Computed values

* trigonal CuFeOS in P3m1: CHGNet 0.3.0 (machine-learned potential) (remark: not the ground state) arithmetic mean of the Voigt and Reuss shear moduli 4.73 GPa, Young's modulus (Voigt–Reuss–Hill average) 13.90 GPa, elastic stiffness c11 99.31 GPa, elastic stiffness c12 82.83 GPa, elastic stiffness c13 60.15 GPa, elastic stiffness c33 86.41 GPa
* tetragonal Sc$_{2}$AlN$_{3}$ in I4/mmm: SevenNet-l3i5 (machine-learned potential) arithmetic mean of the Voigt and Reuss shear moduli 136.8 GPa, Young's modulus (Voigt–Reuss–Hill average) 338.4 GPa, elastic stiffness c11 410.4 GPa, elastic stiffness c12 103.5 GPa, elastic stiffness c13 137.3 GPa, elastic stiffness c33 355.7 GPa
* rhombohedral stannic oxide in R32: DFT-LDA arithmetic mean of the Voigt and Reuss shear moduli 7.56 GPa, Young's modulus (Voigt–Reuss–Hill average) 20.70 GPa, elastic stiffness c11 28.84 GPa, elastic stiffness c12 13.65 GPa, elastic stiffness c13 27.83 GPa; vs measured: SnO2 (P42/mnm): shear modulus = 98 GPa (polycrystal, ultrasonic), Young's modulus = 263 GPa (298 K)
* rhombohedral SnSi$_{4}$Ge$_{5}$ in R3m: PET-OMat-S (machine-learned potential) arithmetic mean of the Voigt and Reuss shear moduli 43.67 GPa, Young's modulus (Voigt–Reuss–Hill average) 106.7 GPa, elastic stiffness c11 126.1 GPa, elastic stiffness c12 33.36 GPa, elastic stiffness c13 28.68 GPa, elastic stiffness c33 141.7 GPa
* monoclinic YAlSi$_{2}$O$_{7}$ in C2: MACE-MPA-0 (machine-learned potential) arithmetic mean of the Voigt and Reuss shear moduli 72.48 GPa, Young's modulus (Voigt–Reuss–Hill average) 188.1 GPa, Poisson's ratio (Voigt–Reuss–Hill average) 0.298, polycrystalline longitudinal sound velocity 8.137 km/s, transverse elastic wave velocity in the polycrystal 4.368 km/s, elastic-constant Debye temperature T$_{D}$ 647.4 K
* orthorhombic In$_{3}$GaSb$_{4}$ in Amm2: DFT (PBEsol) (remark: doubtful) arithmetic mean of the Voigt and Reuss shear moduli 20.47 GPa, Young's modulus (Voigt–Reuss–Hill average) 53.21 GPa, Poisson's ratio (Voigt–Reuss–Hill average) 0.300, H$_{V}$ (empirical estimate) 3.091 GPa, polycrystalline longitudinal sound velocity 3.559 km/s, transverse elastic wave velocity in the polycrystal 1.903 km/s
* half-Heusler ScNiSb: WC arithmetic mean of the Voigt and Reuss shear moduli 72.72 GPa, Young's modulus (Voigt–Reuss–Hill average) 180.2 GPa, elastic stiffness c11 217.2 GPa, elastic stiffness c12 64.13 GPa, elastic stiffness c44 70.28 GPa
* rock-salt thallium(I) bromide in Fm$\bar{3}$m, constrained to the TlCl lattice: AM05 arithmetic mean of the Voigt and Reuss shear moduli 9.28 GPa, Young's modulus (Voigt–Reuss–Hill average) 25.63 GPa, elastic stiffness c11 84.74 GPa, elastic stiffness c12 11.46 GPa, elastic stiffness c44 1.76 GPa; vs measured: unstrained TlBr (CsCl type, Pm-3m): shear modulus = 8.79 GPa (single crystal, 300 K, Hill average of single-crystal constants, ultrasonic pulse); unstrained TlBr (Pm-3m): Young's modulus = 24 GPa
* hexagonal Pd$_{3}$Ni$_{3}$GeSi$_{2}$ in P$\bar{6}$: PET-OMat-S (machine-learned potential) arithmetic mean of the Voigt and Reuss shear moduli 57.96 GPa, Young's modulus (Voigt–Reuss–Hill average) 156.4 GPa, elastic stiffness c11 244.4 GPa, elastic stiffness c12 134.0 GPa, elastic stiffness c13 150.7 GPa, elastic stiffness c33 198.1 GPa
* trigonal In$_{3}$GaTe$_{2}$Se$_{2}$ in P3m1: PET-OMAD-S+D3(BJ) (machine-learned potential) arithmetic mean of the Voigt and Reuss shear moduli 15.74 GPa, Young's modulus (Voigt–Reuss–Hill average) 40.71 GPa, elastic stiffness c11 62.54 GPa, elastic stiffness c12 23.33 GPa, elastic stiffness c13 17.18 GPa, elastic stiffness c33 56.17 GPa
* Rh3Ge2Se2 in R-3m: SevenNet-l3i5 (machine-learned potential) arithmetic mean of the Voigt and Reuss shear moduli 29.98 GPa, Young's modulus (Voigt–Reuss–Hill average) 79.53 GPa, elastic stiffness c11 104.6 GPa, elastic stiffness c12 54.88 GPa, elastic stiffness c13 40.29 GPa, elastic stiffness c33 235.8 GPa
* tetragonal YSi$_{2}$NbO$_{8}$ in I$\bar{4}$m2: MACE-MPA-0 (machine-learned potential) arithmetic mean of the Voigt and Reuss shear moduli 74.17 GPa, Young's modulus (Voigt–Reuss–Hill average) 196.0 GPa, elastic stiffness c11 316.8 GPa, elastic stiffness c12 61.42 GPa, elastic stiffness c13 125.1 GPa, elastic stiffness c33 435.3 GPa